DFT results

At the MEAM (force field) level, hexagonal close-packed iridium shows a shear modulus (Hill average) of 222.1 GPa, a Young's modulus (Hill average) of 555.4 GPa, an energy relative to the fcc structure of 39.87 meV/atom, a Poisson's ratio (Hill average) of 0.251, a longitudinal speed of sound in a polycrystal of 5.442 km/s and a transverse speed of sound in a polycrystal of 3.139 km/s. In experiments on Ir (Fm-3m), the Young's modulus is 524 GPa (bulk value) and the longitudinal speed of sound is 5.32 km/s (polycrystal). In experiments on Ir (fcc, Fm-3m), the shear modulus is 210 GPa, the Poisson's ratio is 0.26 (293 K) and the transverse speed of sound is 3050 m/s.
According to rigid-ion Morse (force field), Ca₃Zn₂O₅ [R3̄m] has a shear modulus (Hill average) of 57.07 GPa, a Young's modulus (Hill average) of 150.1 GPa, an elastic constant C11 of 185.9 GPa, an elastic constant C12 of 113.3 GPa, an elastic constant C13 of 93.69 GPa and an elastic constant C33 of 245.0 GPa.
According to MACE-MPA-0 (machine-learned potential), Pt₃Pd₄NiSi₈ [Pm] has a shear modulus (Hill average) of 64.62 GPa, a Young's modulus (Hill average) of 170.7 GPa, a Poisson's ratio (Hill average) of 0.321, a longitudinal speed of sound in a polycrystal of 5.165 km/s, a transverse speed of sound in a polycrystal of 2.653 km/s and an elastic Debye temperature of 361.7 K.
At the PET-OMAD-S (machine-learned potential) level, PtAg3Sn4 [P2/m] shows a shear modulus (Hill average) of 20.94 GPa, a Young's modulus (Hill average) of 57.70 GPa, a Poisson's ratio (Hill average) of 0.378, a longitudinal speed of sound in a polycrystal of 3.357 km/s, a transverse speed of sound in a polycrystal of 1.489 km/s and an elastic Debye temperature of 179.0 K.
At the PET-OMat-S (machine-learned potential) level, YHg [R-3m] shows a shear modulus (Hill average) of 22.52 GPa, a Young's modulus (Hill average) of 59.36 GPa, an energy relative to the CsCl type structure of 134.7 meV/atom, a Poisson's ratio (Hill average) of 0.318, a longitudinal speed of sound in a polycrystal of 3.141 km/s and a transverse speed of sound in a polycrystal of 1.623 km/s.
According to vdW-DF, Mg₂AsCl [R3m] has a shear modulus (Hill average) of 10.95 GPa, a Young's modulus (Hill average) of 29.29 GPa, an elastic constant C11 of 63.13 GPa, an elastic constant C12 of 37.99 GPa, an elastic constant C13 of 15.72 GPa and an elastic constant C33 of 32.09 GPa.
According to GGA-PBE, cubic rubidium germanium bromide has a shear modulus (Hill average) of 11.94 GPa, a Young's modulus (Hill average) of 30.55 GPa, an elastic constant C11 of 49.46 GPa, an elastic constant C12 of 9.87 GPa and an elastic constant C44 of 8.40 GPa.
According to SevenNet-l3i5 (machine-learned potential), SrCaHf₂O₆ [Imm2] has a shear modulus (Hill average) of 86.29 GPa, a Young's modulus (Hill average) of 219.3 GPa, a Poisson's ratio (Hill average) of 0.271, a longitudinal speed of sound in a polycrystal of 6.199 km/s, a transverse speed of sound in a polycrystal of 3.476 km/s and an elastic Debye temperature of 483.7 K.
At the PET-OMat-S (machine-learned potential) level, Pt3Pd3Si2 [Pmmm] shows a shear modulus (Hill average) of 69.88 GPa and a Young's modulus (Hill average) of 187.6 GPa.
According to MACE-MPA-0+D3(BJ) (machine-learned potential), K₃Ca₂SbO₆ [Fddd] has a shear modulus (Hill average) of 48.80 GPa, a Young's modulus (Hill average) of 121.1 GPa, a Poisson's ratio (Hill average) of 0.241, a longitudinal speed of sound in a polycrystal of 6.103 km/s, a transverse speed of sound in a polycrystal of 3.567 km/s and an elastic Debye temperature of 477.8 K.
At the SevenNet-l3i5+D3(BJ) (machine-learned potential) level, ordered Ga₀.₅Al₀.₅P [P3m1] (cell parameters taken from GaAlAs₂) shows a shear modulus (Hill average) of 40.44 GPa, a Young's modulus (Hill average) of 93.30 GPa, an elastic constant C11 of 101.5 GPa, an elastic constant C12 of 20.12 GPa, an elastic constant C13 of 9.99 GPa and an elastic constant C33 of 121.2 GPa.
At the SevenNet-l3i5 (machine-learned potential) level, Ru₂IrAg [C2/m] shows a shear modulus (Hill average) of 46.03 GPa, a Young's modulus (Hill average) of 129.1 GPa, a Poisson's ratio (Hill average) of 0.402, a longitudinal speed of sound in a polycrystal of 4.486 km/s, a transverse speed of sound in a polycrystal of 1.816 km/s and an elastic Debye temperature of 248.6 K.
At the SevenNet-0 (machine-learned potential) level, Nb₃VO₈ [Cmmm] (remark: not the ground state) shows a shear modulus (Hill average) of 56.42 GPa, a Young's modulus (Hill average) of 153.7 GPa, a Poisson's ratio (Hill average) of 0.362, a longitudinal speed of sound in a polycrystal of 7.068 km/s, a transverse speed of sound in a polycrystal of 3.290 km/s and an elastic Debye temperature of 479.8 K.
At the CHGNet 0.3.0 (machine-learned potential) level, hexagonal tungsten disilicide [P6₂22] shows a shear modulus (Hill average) of 18.86 GPa, a Young's modulus (Hill average) of 53.99 GPa, an elastic constant C11 of 177.8 GPa, an elastic constant C12 of 116.5 GPa, an elastic constant C13 of 98.71 GPa and an elastic constant C33 of 201.7 GPa. Measurements on WSi2 (I4/mmm) find a shear modulus of 204 GPa and a Young's modulus of 468 GPa.
According to SevenNet-0 (machine-learned potential), Fe₂MnPt₃Ni₂ [Cmmm] has a shear modulus (Hill average) of 44.89 GPa, a Young's modulus (Hill average) of 112.0 GPa, a Poisson's ratio (Hill average) of 0.248, a longitudinal speed of sound in a polycrystal of 3.091 km/s, a transverse speed of sound in a polycrystal of 1.790 km/s and an elastic Debye temperature of 252.3 K.
According to PET-OMAD-S (machine-learned potential), ordered Si₀.₅Sn₀.₅ [P6̄m2] has a shear modulus (Hill average) of 29.65 GPa, a Young's modulus (Hill average) of 75.82 GPa, an elastic constant C11 of 97.80 GPa, an elastic constant C12 of 43.25 GPa, an elastic constant C13 of 28.02 GPa and an elastic constant C33 of 119.3 GPa.
At the GGA-PBEsol level, NaSnP [P6₃mc] shows a shear modulus (Hill average) of 20.43 GPa, a Young's modulus (Hill average) of 50.93 GPa, an elastic constant C11 of 83.09 GPa, an elastic constant C12 of 20.53 GPa and an elastic constant C13 of 16.08 GPa.
At the SevenNet-0 (machine-learned potential) level, ordered W₀.₅Mo₀.₅Co₃ [P4/mmm] shows a shear modulus (Hill average) of 83.32 GPa, a Young's modulus (Hill average) of 227.3 GPa, an elastic constant C11 of 410.0 GPa, an elastic constant C12 of 187.2 GPa, an elastic constant C13 of 240.6 GPa and an elastic constant C33 of 353.6 GPa.
According to r²SCAN, InGa2P3 [P3m1] has a shear modulus (Hill average) of 47.85 GPa, a Young's modulus (Hill average) of 119.9 GPa, an elastic constant C11 of 149.1 GPa, an elastic constant C12 of 46.31 GPa and an elastic constant C13 of 41.23 GPa.
According to PET-MAD-S 1.6 (machine-learned potential), ordered InP₀.₈Sb₀.₂ [Imm2] has a shear modulus (Hill average) of 27.83 GPa, a Young's modulus (Hill average) of 72.18 GPa, a Poisson's ratio (Hill average) of 0.297, a Vickers hardness (empirical estimate) of 4.202 GPa, a longitudinal speed of sound in a polycrystal of 4.397 km/s and a transverse speed of sound in a polycrystal of 2.364 km/s.
According to PET-OMAD-S (machine-learned potential), ordered ZnSe₀.₅Te₀.₅ [P3m1] has a shear modulus (Hill average) of 24.88 GPa, a Young's modulus (Hill average) of 64.82 GPa, an elastic constant C11 of 90.15 GPa, an elastic constant C12 of 40.84 GPa, an elastic constant C13 of 31.12 GPa and an elastic constant C33 of 106.9 GPa.
At the MACE-MPA-0 (machine-learned potential) level, cubic perovskite barium titanate (under 3 GPa pressure) shows a shear modulus (Hill average) of 111.2 GPa, a Young's modulus (Hill average) of 278.2 GPa, an elastic constant C11 of 309.3 GPa, an elastic constant C12 of 124.2 GPa and an elastic constant C44 of 125.8 GPa. In experiments on BaTiO3 (cubic, Pm-3m) at ambient pressure, the Young's modulus is 120 GPa (ceramic, above Tc), the C11 is 214 GPa, the C12 is 140 GPa and the C44 is 108 GPa (single crystal, paraelectric phase). In experiments on BaTiO3 (tetragonal, P4mm) at ambient pressure, the shear modulus is 67 GPa (293 K, polycrystal average from single-crystal data).
At the GGA-PBE level, anatase hafnium oxide [I4₁/amd] shows a shear modulus (Hill average) of 50.17 GPa, a Young's modulus (Hill average) of 138.0 GPa, an energy relative to the Pca21 structure of -34.61 meV/atom, a Poisson's ratio (Hill average) of 0.376 and a longitudinal speed of sound in a polycrystal of 5.530 km/s. In experiments on HfO2 (P21/c), the shear modulus is 109.2 GPa (powder, sonic resonance at room temperature). In experiments on HfO2 (monoclinic, P21/c), the Young's modulus is 240 GPa (298 K). In experiments on HfO2 (phase not stated), the Poisson's ratio is 0.25 (bulk value).
At the SevenNet-l3i5 (machine-learned potential) level, Ti2TaAg3 [P4/mmm] shows a shear modulus (Hill average) of 38.73 GPa, a Young's modulus (Hill average) of 106.1 GPa, an elastic constant C11 of 201.9 GPa, an elastic constant C12 of 91.78 GPa, an elastic constant C13 of 114.4 GPa and an elastic constant C33 of 175.4 GPa.